Simulation summary

BLYP run on NaCrSi2O6 (space group C2/c) (remark: in its own antiferromagnetic order) finished: magnetic moment = 0.00 μB/atom
optB86b-vdW run on C54-titanium disilicide finished: a = 4.799 angstrom, unit-cell parameter b = 8.247 angstrom, lattice parameter c = 8.545 angstrom; vs experiment: a = 4.8, b = 8.27, c = 8.55 Å (quoted from Rosenkranz and Frommeyer, on the paper's own axes)
B3LYP run on wurtzite cadmium sulfide (space group P6₃mc) (remark: without LO-TO splitting) finished: highest optical phonon frequency at Γ = 285 cm-1; vs experiment: CdS (F-43m): highest zone-centre phonon = 246 cm⁻¹ (film, 4.1 nm, 100 K, in situ resonant Raman)
PBE run on trigonal selenium (space group P3₂21) finished: static relative permittivity = 10.3; vs experiment: static permittivity = 8.5 (hexagonal (grey, metallic), at 3.3 cm wavelength)
r²SCAN-L run on neodymium(III) telluride (space group Pnma) finished: a = 12.339 angstrom, unit-cell parameter b = 4.432 angstrom, lattice parameter c = 12.080 angstrom; vs experiment: a = 12.186, b = 4.387, c = 11.869 Å (153 K, diffraction, on the paper's own axes)
r²SCAN+D3 run on helvite (Be₃Mn₄Si₃O₁₂S) (remark: D3 may have made this false) finished: incompressibility = 125 GPa; vs experiment: bulk modulus = 111 GPa (helvite, single crystal, single-crystal compression)
revTPSS run on A15 trimolybdenum silicide finished: elastic stiffness constant C33 = 514 GPa, elastic stiffness constant C44 = 123 GPa, elastic stiffness constant C66 = 123 GPa; vs experiment: C44 = 130 GPa (single crystal, nanoindentation)
SCAN run on Cr2GeC MAX phase (space group P63/mmc) finished: elastic stiffness constant C33 = 230 GPa, elastic stiffness constant C44 = 100 GPa, elastic stiffness constant C66 = 79.4 GPa
r²SCAN0 run on tungsten tetrachloride (space group C2/m) finished: spin magnetic moment μS on the tungsten atom = 0.00 Bohr magnetons
r²SCAN+D4 run on B3 beryllium telluride finished: a = 5.636 angstrom; vs experiment: a = 5.61 Å (sphalerite)
PBE0 run on strontium azide (space group Fddd) finished: computed band-gap energy = 5.75 eV
vdW-DF2 run on rock-salt CrN (space group Fm-3m) finished: incompressibility = 217 GPa; vs experiment: bulk modulus = 257 GPa (powder, 300 K, synchrotron X-ray diffraction in a large-volume press)